BiVSiO6 (Pc) by r2SCAN+rVV10 -> enthalpy of formation -2.35 eV/atom
zinc thiogallate (No. 160) by r2SCAN meta-GGA -> volumetric mass density 3.89 g/cc, decomposition energy ΔEd (compound minus competing phases) 152 meV atom⁻¹, atomization energy per atom 3.45 eV/atom [lab value: ZnGa2S4 (defect chalcopyrite, I-4): density = 3.8 g/cm³ (structure assignment uncertain)]
FeAu2 (No. 139) by r2SCAN meta-GGA -> modulus of elasticity in shear 32 GPa, elastic modulus 90 GPa
SrHgSb2O7 (No. 91) by G0W0 from r2SCAN, before the exciton -> calculated G0W0 band gap without excitonic effects 2.56 eV
LiFe2O3 (No. 52) by r2SCAN+U -> maximum local moment m_max 3.71 Bohr magnetons, μ0M 0.00 T, energy of the lowest non-ferromagnetic order relative to the ferromagnetic state -172 meV per magnetic atom
In4WO5 (No. 13) by r2SCAN meta-GGA (remark: the magnetic order is undecided) -> net spin moment 0.02 μB per atom
Ni5Pd10B2 (I4/m) by r2SCAN meta-GGA -> volume 13.1 Å³ per atom
CoPd6AuSe4S4 (No. 81), double counting: fixed, bands: pbesol, kelvin: 600 by PBEsol+DMFT at 600 K with no U on the anions and a fixed double counting, paramagnetic -> energy gap from paramagnetic DMFT 0.0 eV, m*/m_band (DMFT) 1.74, Sommerfeld parameter γ per f.u. in dynamical mean-field theory (DMFT) 21.7 mJ/(mol K²), largest long-lived local moment along one axis in paramagnetic DMFT 1.10 Bohr magnetons, largest instantaneous local magnetic moment along one axis from DMFT 1.52 Bohr magnetons
niobium dioxide (No. 12) by r2SCANh -> volumetric mass density 4.63 g/cc, decomposition energy ΔEd (compound minus competing phases) 122 meV atom⁻¹ [lab value: NbO2 (tetragonal, I41/a): density = 5.9 g/cm³ (theoretical density)]
Cu5SeS4 (No. 12) by r2SCAN+rVV10 -> volumetric mass density 5.08 g/cc, decomposition energy ΔEd (compound minus competing phases) 5 meV atom⁻¹, atomization energy per atom 3.83 eV/atom, electronic DOS g(EF) 0.54 per eV per atom
double perovskite barium manganese tungstate by r2SCAN+U -> calculated Eg 2.43 eV
Sr4SiP4 (No. 218) by LAK -> net spin moment 0.00 μB per atom
Cs4SnTe4 (I-42m) by r2SCAN+rVV10 -> volume 49.8 Å³ per atom
BaMo2O7 (P-1), no spin by r2SCAN meta-GGA -> volumetric mass density 4.84 g/cc, atomization energy per atom 5.78 eV/atom
Zr3RuO (Cmcm), (130) surface by r2SCAN meta-GGA -> surface energy 1.79 J/m^2
CuGaO3 (No. 11) by r2SCAN meta-GGA -> net spin moment 0.00 μB per atom
Ba2GeS4 (No. 62) by r2SCAN meta-GGA -> volume 27.6 Å³ per atom [lab value: volume = 26.92 Å³/atom (diffraction)]
Zn4In2AsPTe4 (Pmm2) by r2SCAN+rVV10 -> volumetric mass density 5.54 g/cc, decomposition energy ΔEd (compound minus competing phases) 12 meV atom⁻¹, atomization energy per atom 2.85 eV/atom
CaCuMn2Tc4O12 (Immm) by r2SCAN+U -> enthalpy of formation -1.90 eV/atom
La6Cr6O17 (C2), (114) surface by r2SCAN+U (remark: may be polar) -> surface energy 1.37 J/m^2
TaNb4Fe4Si4(120) surface (No. 87) by r2SCAN meta-GGA -> surface energy 2.91 J/m^2
ZnMo2O7 (No. 1), temperature: 300 by self-consistent phonons (a learned potential corrected by r2SCAN, on DFT's structure as the potential relaxed it when warm) -> SCPH lowest static phonon frequency of the superlattice at 300 K with an interatomic potential corrected to the r2SCAN level 40 1/cm, static-limit frequency of the lowest-lying mode that doubles the unit cell, from SCPH at 300 K with a machine-learned potential corrected to the r2SCAN level 45 1/cm, lowest static optical phonon frequency at Γ (SCPH, r²SCAN-corrected potential, 300 K) 111 1/cm, static frequency of the lowest zone-center optical phonon, if polar, at 300 K (SCPH, r2SCAN-corrected potential) 111 1/cm, lattice anharmonicity σ for thermal plus zero-point displacements at 300 K by SCPH with an r2SCAN-corrected machine-learning force field 0.23, V(300 K) from SCPH with an ML potential corrected to r²SCAN 13.07 Å³ per atom
CaPd3Ti4O12 (Im-3), (310) surface by r2SCAN meta-GGA (remark: may be polar) -> surface energy 1.33 J/m^2
SrCu4O3 (Pmma) by r2SCAN meta-GGA -> net spin moment 0.00 μB per atom
Ni2MoO6 (No. 1) by r2SCAN+U -> maximum local moment m_max 1.70 Bohr magnetons, μ0M 0.00 T, energy of the lowest non-ferromagnetic order relative to the ferromagnetic state -24 meV per magnetic atom
dichromium nitride (No. 162) by r2SCAN meta-GGA -> volumetric mass density 6.36 g/cc, decomposition energy ΔEd (compound minus competing phases) 138 meV atom⁻¹, atomization energy per atom 4.36 eV/atom, electronic DOS g(EF) 0.42 per eV per atom [lab value: density = 6.51 g/cm³ (hexagonal, theoretical density), cohesive energy = 4.78 eV per atom (hexagonal, atomization enthalpy at 298 K, thermochemical cycle)]
Sc2VTe4 (No. 8) by r2SCAN+rVV10 -> volume 27.4 Å³ per atom
CaLa2IrO6 (No. 15) by r2SCAN meta-GGA -> maximum local moment m_max 0.46 Bohr magnetons, μ0M 0.00 T, energy of the lowest non-ferromagnetic order relative to the ferromagnetic state -6 meV per magnetic atom
hafnium ditelluride (No. 186) by r2SCAN+rVV10 -> enthalpy of formation -0.97 eV/atom
Pa2SbTe (No. 194) by r2SCAN+rVV10 -> enthalpy of formation -0.64 eV/atom
Na3LiFe4O12 (R3) by r2SCAN meta-GGA -> maximum local moment m_max 2.32 Bohr magnetons, μ0M 0.00 T, energy of the lowest non-ferromagnetic order relative to the ferromagnetic state -93 meV per magnetic atom
PbMg2O4 (Imma) by r2SCAN meta-GGA -> enthalpy of formation -2.10 eV/atom